formula; space group; functional; remark; V/N [Å³ per atom]; observed
W3MoO12; P4/mmm; DFT (PBEsol); -; 14; -
ramsdellite MnO2; Pnma; DFT (PBEsol); not the ground state; 10; volume 9.85 Å³/atom (diffraction)
TaNbN; P31m; DFT (PBEsol); -; 13; -
SrCa7; P-6m2; PET-OMAD-S (machine-learned potential); -; 42; -
InAgTe2; No. 113; DFT (PBE); -; 30; InAgTe2 (I-42d): volume 33.02 Å³/atom (diffraction)
ScInGa2O6; No. 146; DFT (PBEsol); -; 11; -
hcp titanium; -; CHGNet 0.3.0 (machine-learned potential); -; 17; volume 17.64 Å³/atom (diffraction)
CSi3; No. 160; PET-OMat-S (machine-learned potential); -; 15; -
InGa3As2Sb2; Fmm2; DFT (PBE); -; 28; -
rutile vanadium dioxide; -; DFT (PBE); -; 10; volume 9.77 Å³/atom (diffraction)
ordered Zn0.75Cd0.25Cl2; No. 166; rev-vdW-DF2; -; 22; -
CsRbScTlCl6; No. 216; DFT-LDA; -; 31; -